{"formula": "cubic Bi1 Li1 Pd2", "sg": "#225", "xc": "PBE", "remark": "doubtful: it includes the strain energy of another functional's geometry", "energy of formation [eV per atom]": -0.40}
{"formula": "Cu2O", "sg": "Pn-3m", "case": "(111) surface, 12.5 Å film", "xc": "vdW-DF-cx", "ionization potential [eV]": 4.94, "experiment": "ionisation energy 5.54 eV (cuprite, simple cubic, (111) face, 300 K, photoemission with 6 eV laser light)"}
{"formula": "zinc-blende GaSb", "sg": "F-43m", "case": "(110) surface, 13.0 Å film", "xc": "HSE06", "electron affinity [eV]": 3.77, "experiment": "electron affinity 4.06 eV (single crystal, (110) face, photoelectric threshold minus gap)"}
{"formula": "cristobalite-type GeO2 (001) surface", "sg": "#92", "case": "9.1 Å thin film", "xc": "PBE", "theoretical band gap [eV]": 1.94, "experiment": "bulk GeO2 (rutile, P42/mnm): band gap 4.68 eV (10 K, optical absorption)"}